First-principles data

formula  space group  system  expt.  functional  remark  result
triclinic P<sub>2</sub>S<sub>3</sub>  P-1  on the lattice of As2S3  -  HSE06+D3(BJ)  -  calculated band gap E<sub>g</sub> 2.73 eV
rhombohedral Zr<sub>3</sub>Nb<sub>3</sub>N<sub>4</sub>  R32  -  -  DFT (PBEsol)  without LO-TO splitting  highest phonon wavenumber at q = 0 (without LO–TO splitting) 598 cm-1
cubic AuAgZn<sub>2</sub>  Fm-3m  on the lattice of ScAgZn2  -  HSE06 hybrid DFT  -  D(E) averaged from about 0.2 eV below to about 0.2 eV above E<sub>F</sub> 0.213 states/eV per atom; Fermi-surface average of v<sub>F</sub> 16.30 10⁵ m/s
Al4NP2As  P-4m2  -  -  GFN1-xTB (tight binding)  -  Hill shear modulus 32.85 GPa; Hill-averaged Young's modulus 85.74 GPa; elastic stiffness coefficient c<sub>11</sub> 132.7 GPa; elastic stiffness coefficient c<sub>12</sub> 37.28 GPa; elastic stiffness coefficient c<sub>13</sub> 55.52 GPa; elastic stiffness coefficient c<sub>33</sub> 99.92 GPa
orthorhombic TiRh<sub>5</sub>  Cmmm  at 15 GPa  -  HISS  -  calculated band gap E<sub>g</sub> 0.00 eV
orthorhombic Nb  Fddd  -  Nb (phase not stated): band gap = 0 eV (a metal, no gap)  PBEsol+DMFT  -  calculated band gap E<sub>g</sub> 0.00 eV
K2InBiI5Br  P1, triclinic  -  -  PET-OMat-S (machine-learned potential)  -  formation enthalpy -1.05 eV/atom
rhombohedral Hf<sub>2</sub>Mn<sub>3</sub>Fe  R-3m  -1% uniaxial strain along [0001]  -  OFR2  -  calculated band gap E<sub>g</sub> 0.00 eV
ilmenite-type CaPbO<sub>3</sub>  R-3  -  -  r2SCAN meta-GGA  -  electron band mass 0.38 m_0
monoclinic Ta<sub>2</sub>V<sub>4</sub>CN<sub>2</sub>  C2  -  -  HSE12s  -  calculated band gap E<sub>g</sub> 0.00 eV
orthorhombic Al<sub>3</sub>BP<sub>3</sub>As  Pmm2  -  -  DFT (PBEsol)  -  transverse acoustic velocity v<sub>T</sub> in polycrystalline form 4.291 km/s; Debye characteristic temperature from elastic data 536.9 K
orthorhombic V<sub>2</sub>PdSi<sub>2</sub>  Immm  -  -  DFT (PBEsol)  -  wavenumber of the lowest-lying optical phonon at the Brillouin zone centre (negative if imaginary) 118.6 cm-1
rhombohedral Zn<sub>3</sub>HgS<sub>2</sub>Se<sub>2</sub>  R3m  -  -  Stillinger-Weber (force field)  -  elastic stiffness coefficient c<sub>44</sub> 28.41 GPa; ν (Hill average) 0.321; speed of sound (longitudinal, polycrystalline) 4.459 km/s; transverse acoustic velocity v<sub>T</sub> in polycrystalline form 2.287 km/s; Debye characteristic temperature from elastic data 269.5 K
trigonal Rb<sub>2</sub>AgRhH<sub>6</sub>  P-3m1  -  -  mBEEF  -  directionally averaged hole effective mass (harmonic mean) 1.533 m_0
weberite-type La<sub>3</sub>TaO<sub>7</sub>  -  +1% uniaxial strain along [100]  -  r2SCAN meta-GGA  -  mean atomic volume 15.0 Å³ per atom
rhombohedral NiRhF<sub>6</sub>  R-3  -  -  HSE06 hybrid DFT  -  maximum spin magnetic moment on a single atom 1.810 μ_B
cubic TaNi<sub>4</sub>Cu  F-43m  -  -  optB86b-vdW  -  formation enthalpy -0.22 eV/atom
orthorhombic BaSnZnSb<sub>2</sub>  Cmc2<sub>1</sub>  -  -  DFT (PBEsol)  -  ρ 6.247 g/cm3; mean NN distance 2.936 Å
rock-salt TaC  Fm-3m  +1.6% biaxial strain in the (110) plane  unstrained TaC (Fm-3m): plasma energy = 7.9 eV (fit to optical phase data)  r2SCAN+SOC  -  D(E) averaged from about 0.2 eV below to about 0.2 eV above E<sub>F</sub> 0.310 states/eV per atom; Fermi-surface average of v<sub>F</sub> 9.670 10⁵ m/s; directionally averaged bare plasma frequency 8.252 eV; bulk resistivity × MFP, directional mean 7.171 10⁻¹⁶ Ω m²; mean biaxial stress (tension positive) 10.32 GPa
TaTi3CN  Imm2  -  -  HSE06 hybrid DFT  -  calculated band gap E<sub>g</sub> 0.00 eV
monoclinic SrCa<sub>5</sub>Se<sub>6</sub>  C2/m  -  -  DFT (PBEsol)  -  mean atomic volume 26.0 Å³ per atom
rock-salt MgSe  Fm-3m  -  -  DFT-LDA  -  mean atomic volume 20.0 Å³ per atom
tetragonal Cd<sub>2</sub>GeSiAs<sub>4</sub>  I-4  -  -  DFT (PBEsol)  -  mean atomic volume 24.3 Å³ per atom
tetragonal BaZnGa  P4/nmm  -  -  MACE-MPA-0 (machine-learned potential)  -  wavenumber of the lowest-lying optical phonon at the Brillouin zone centre (negative if imaginary) 48.76 cm-1